Computed values

Q: What does DFT-PBEsol give for orthorhombic sodium thallium chloride Na2TlCl3 in Immm?
A: The bulk modulus B0 is 24 GPa.

Task: estimate the MACE-MPA-0 (machine-learned potential) result for hexagonal intermetallic ScPd2Ga in P63/mmc.
Answer: C44 28.59 GPa, Poisson's ratio (Voigt–Reuss–Hill average) 0.354, isotropic aggregate VP 4.538 km/s, polycrystalline transverse sound velocity 2.157 km/s and θD from the mean sound velocity 277.8 K

Q: What does r2SCAN+D3(BJ) give for NaLiSc2Te4 in I-4?
A: The ε(0) is 7.6.

Task: estimate the DFT-PBEsol result for orthorhombic intermetallic V5Os in Cmmm.
Answer: θD from the mean sound velocity 408.3 K

Q: What does PET-OMAD-S (machine-learned potential) give for trigonal In2Ga2PSb3 in P3m1 (+1.6% [0001] uniaxial strain, lateral dimensions fixed) (remark: without LO-TO splitting)?
A: The highest optical phonon frequency at Γ is 293 cm-1.

Q: What does r2SCAN+SOC give for trigonal calcium zinc telluride CaZnTe2 in P-31m?
A: The enthalpy of formation is -0.96 eV/atom.

Q: What does DFT-r2SCAN give for monoclinic Cu2ZnCdV2O8 in C2/m?
A: The theoretical density is 5.434 g/cc, the mean nearest-neighbour (NN) spacing is 1.818 angstrom, the unit-cell parameter a is 8.790 angstrom, the b-axis length is 5.804 angstrom, the c-axis length is 6.407 angstrom and the β (conventional cell) is 90.34 degrees.

Task: estimate the DFT-PBEsol result for gahnite (ZnAl2O4) (biaxially strained by -1.5% in the (001) plane, cell otherwise fixed).
Answer: theoretical smallest direct gap 4.187 eV

Q: What does DFT-HSE06 give for Ba2CrTaO6 in Fm-3m (remark: not the ground state)?
A: The theoretical density is 7.718 g/cc, the mean nearest-neighbour (NN) spacing is 2.167 angstrom, the unit-cell parameter a is 8.039 angstrom and the mean nearest-neighbour (NN) distance of barium for a coordination number of 12 is 2.842 angstrom.

Q: What does DFT-HSE06 give for YAu2As2 in P-3m1?
A: The enthalpy of formation is -0.62 eV/atom.

Q: What does DFT-PBEsol give for trigonal niobium ruthenium carbide NbRuC in P3m1 (remark: without LO-TO splitting)?
A: The highest optical phonon frequency at Γ is 624 cm-1.

Q: What does WC give for Hf2TaC2 in R-3m (on the lattice of Hf2ZrC2)?
A: The theoretical electronic band gap is 0.00 eV.

Task: estimate the DFT-PBEsol result for orthorhombic intermetallic AuSn2 in Pnnm (biaxially strained by +1.5% in the (010) plane).
Answer: lowest zone-centre optic mode frequency (negative when imaginary) 44.14 cm-1

Q: What does DFT-HSE06 give for SrSn2S3 in P-3m1?
A: The theoretical electronic band gap is 1.00 eV.

Task: estimate the DD-r2SCANH result for cubic magnesium cadmium telluride Mg3CdTe4 in P-43m (-1.5% [111] uniaxial strain).
Answer: theoretical electronic band gap 3.13 eV
In the lab, Mg3CdTe4 (alloy, F-43m) shows a band gap of 2.8 eV (film).

Task: estimate the r2SCAN+SOC result for In3AlP4 in Pm.
Answer: volume 24.3 Å3/atom

Q: What does evGW@r2SCAN give for rhombohedral scandium gallium aluminum oxide ScGaAl2O6 in R3m?
A: The theoretical smallest direct gap is 6.073 eV.

Q: What does AM05 give for orthorhombic Ti3HfC3N in Amm2 (in the Ti3NbC3N lattice)?
A: The density of states within about 0.2 eV of the Fermi energy is 0.227 states/eV per atom.

Q: What does DFT-r2SCAN give for rhombohedral palladium silver carbide PdAgC2 in R-3m?
A: The theoretical electronic band gap is 0.00 eV.

Q: What does TM give for Ti2WIn in P4/mmm (+1% uniaxial strain along [110])?
A: The volume is 17.3 Å3/atom.

Q: What does DFT-r2SCAN give for L12 YAl3?
A: The enthalpy of formation is -0.45 eV/atom.
As measured, YAl3 (P63/mmc) has a formation enthalpy of -186 kJ/mol (give or take 0.019, at 298 K, by high-temperature Calvet calorimetry).

Q: What does DFT-r2SCAN give for orthorhombic magnesium cadmium telluride Mg2Cd5Te7 in Imm2?
A: The θD from the mean sound velocity is 168.6 K.

Q: What does LDA (VWN) give for rhombohedral intermetallic SrPtZn2 in R3m?
A: The density of states within about 0.2 eV of the Fermi energy is 0.488 states/eV per atom and the average band velocity magnitude at EF is 6.037 10⁵ m/s.

Task: estimate the revTPSS result for XA-type Fe2CoSi.
Answer: density of states within about 0.2 eV of the Fermi energy 0.342 states/eV per atom, average band velocity magnitude at EF 4.580 10⁵ m/s, degree of spin polarisation around EF 68.50 % and largest local magnetic moment (spin contribution) 2.626 Bohr magnetons

Task: estimate the WC result for hexagonal HfSiC2 in P63mc (pressure: 7.5 GPa).
Answer: volume 12.5 Å3/atom

Task: estimate the DFT-HSE06 result for tetragonal intermetallic Mg3Sc4Ir in P4/mmm (remark: doubtful: the average over energy may be far from the value at the Fermi level itself, and can even change the other way).
Answer: density of states within about 0.2 eV of the Fermi energy 0.362 states/eV per atom

Q: What does DFT-r2SCAN give for La2C in P-3m1 (on the lattice of Y2C)?
A: The density of states within about 0.2 eV of the Fermi energy is 0.416 states/eV per atom, the average band velocity magnitude at EF is 2.961 10⁵ m/s, the polarization-averaged intraband plasma energy is 2.156 eV, the ħω_p,ab is 2.018 eV, the Drude ħω_p (c-axis component) is 2.409 eV and the product of resistivity and electron mean free path, averaged over directions is 45.62 10⁻¹⁶ Ω m².

Q: What does DFT-HSE06 give for tetragonal intermetallic TiNbAu in P4/nmm (pressure: 8 GPa)?
A: The density of states within about 0.2 eV of the Fermi energy is 0.686 states/eV per atom.

Q: What does DFT-HSE06 give for trigonal YTlGeCl6 in P312?
A: The theoretical smallest direct gap is 4.827 eV and the directionally averaged hole effective mass (harmonic mean) is 2.203 m0.

Q: What does DFT-PBEsol give for orthorhombic BaSbAs in Amm2 (pressure: 1.5 GPa) (remark: doubtful)?
A: The density of states within about 0.2 eV of the Fermi energy is 0.296 states/eV per atom.

Task: estimate the r2SCAN+rVV10 result for cubic intermetallic HfPdCuIn in F-43m.
Answer: theoretical electronic band gap 0.00 eV

Q: What does r2SCAN+D3(BJ) give for CsKLi2O2 in Cm?
A: The volume is 17.4 Å3/atom.